Compound  Symmetry  System  Functional  Remark  Result  experiment
Ni3Au  #44  under biaxial strain of +1.5% in the (010) plane  GGA-PBEsol  -  lattice constant a 2.707 Å; lattice constant b 8.307 Å; lattice constant c 4.409 Å; density 12.50 g/cm³; mean distance to the nearest neighbour 2.493 Å; shortest distance from Au to its first shell of neighbours 2.571 Å  -
indium(II) selenide (InSe)  -  2D slab, uniaxial strain of -0.8% in the sheet plane, transverse to the shortest primitive vector  GGA-PBEsol  -  ionization potential 6.03 eV  -
Ti3SiO8  #65  -  r²SCAN  doubtful: it includes the strain energy of another functional's geometry  energy of formation -3.18 eV per atom  -
PbHg2STe2  #156  -  LDA  -  energy of formation -0.11 eV per atom  -
wurtzite gallium(III) nitride  -  -  LDA  without LO-TO splitting  top optical phonon 699 cm⁻¹  highest zone-centre phonon = 692 cm⁻¹ (300 K, inelastic x-ray scattering)
KLaSn2O6  #123  under biaxial strain of +3% in the (001) plane, other dimensions fixed  HSE06@PBE  -  theoretical smallest direct gap 2.994 eV  -
SiTi  #225  under biaxial strain of -0.5% in the (001) plane  LDA  without LO-TO splitting  top optical phonon 428 cm⁻¹  -
TiGeSiO6  #3  under biaxial strain of -2% in the (001) plane  r²SCAN  -  energy relative to the unstrained cell 5.956 meV/atom; mean in-plane stress, positive in tension -2.725 GPa  -